Computed values

r2SCAN+rVV10 predicts that a Nb_Ti center in ilmenite magnesium titanium trioxide (25% Nb) has a total magnetization of the cell of 1 Bohr magnetons and a largest on-site spin moment of 0.422 Bohr magnetons.
GGA-PBEsol gives the (10-10) surface of Zr3CN2 (space group P-3m1) (8.5 Å film) a specific surface energy of 2.94 J/m².
GGA-PBE gives YBCO (YBa2Cu3O7) a lattice parameter a of 3.847 Å, a unit-cell parameter b of 3.931 Å and a lattice parameter c of 11.82 Å. Experiment gives YBa2Cu3O7 (Pmmm) a = 3.812, b = 3.881, c = 11.63 Å (diffraction, on the paper's own axes).
MACE-MPA-0 (machine-learned potential) gives MgCd2ZnS4 (space group P3m1) (remark: without LO-TO splitting) a highest Γ-point phonon frequency of 340 1/cm.
Stillinger-Weber (force field) gives ordered CdTe0.25S0.75 (space group P-43m) a highest Γ-point phonon frequency of the simulation cell of 366.3 1/cm and an excess enthalpy over a mechanical mixture of F-43m CdTe and F-43m CdS of 33.92 meV/atom.
rVV10 gives a vanadium-on-Pt substitution (site 1 of 5) in ordered PtS0.4Se1.6 (space group P1) (1 in 10) a substitutional energy of -0.40 eV.
PBE+D3(BJ) predicts that zirconium(IV) molybdate (ZrMo2O8) (space group P-3m1) has a lattice parameter a of 5.924 Å, a lattice parameter c of 5.828 Å, a mass per unit volume of 3.853 g/cm^3, a mean nearest-neighbour distance of 1.792 Å and a mean interatomic distance between molybdenum and its 4 nearest neighbouring atoms of 1.775 Å. Measurements on ZrMo2O8 (monoclinic, C2/c) find a density of 4.771 g/cm³ (powder, X-ray density, X-ray diffraction).
PET-MAD-S 1.6 (machine-learned potential) predicts that barium diselenide (BaSe2) (space group C2/c) has a formation energy of -1.64 eV atom⁻¹.
GGA-PBE gives Na2TaNbO6 (sodium tantalum niobium oxide) (space group R3) a bulk modulus B0 of 114 GPa.
LDA predicts that rock-salt scandium(III) nitride (space group Fm-3m) has a density of states within about 0.2 eV of the Fermi energy of 0.029 states/eV per atom.
PBE+D4 predicts that the theta-Al2Cu (101) surface (5.6 Å film) has a vacuum work function of 4.61 eV.
HSE06 predicts that the Cd1 Cl1 S2 Sb1 (001) surface (space group Pnma) (12.8 Å film) has a conduction band minimum below the vacuum level of 4.34 eV.
GGA-PBE predicts that a neutral Sb vacancy (next to 4 In) in In3Ga2As3Sb2 (space group Cm) (30-atom cell, from the pure elements) has an energy of formation of 1.36 eV.
HSE06@PBE predicts that a two-dimensional structure of Ga1 In1 S1 Se1 (space group Cm) (2 layers) (remark: doubtful) has an ionization potential of 6.00 eV.
PET-OMat-S (machine-learned potential) predicts that lithium indium ditelluride (LiInTe2) (space group P3m1) has an elastic constant C44 of 6.10 GPa, a Poisson's ratio (Voigt–Reuss–Hill average) of 0.313, an aggregate compressional wave velocity VP of 2.661 km/s, a speed of sound (shear waves, polycrystal) of 1.388 km/s and a θD from elastic constants of 142.6 K.
r2SCAN+D4 gives a V_Cd[0] center (next to 4 Se) in Cd2 Mg2 Se3 Te1 (space group P3m1) (32-atom cell) (remark: doubtful: the moment doesn't fit the electron count, so bands are partly filled on this k-mesh) a total magnetization of the cell of 1.548 Bohr magnetons and a largest on-site spin moment of 0.241 Bohr magnetons.